layered perovskite Ti2Nd2O7 by r2SCAN meta-GGA → atomic volume 12.4 Å^3/atom [experimental value: volume = 12.26 Å³/atom (293 K, diffraction)]
LiHoSe2 (space group R-3m) by an optimally tuned hybrid (remark: 4f levels left out) → calculated bandgap energy 2.88 eV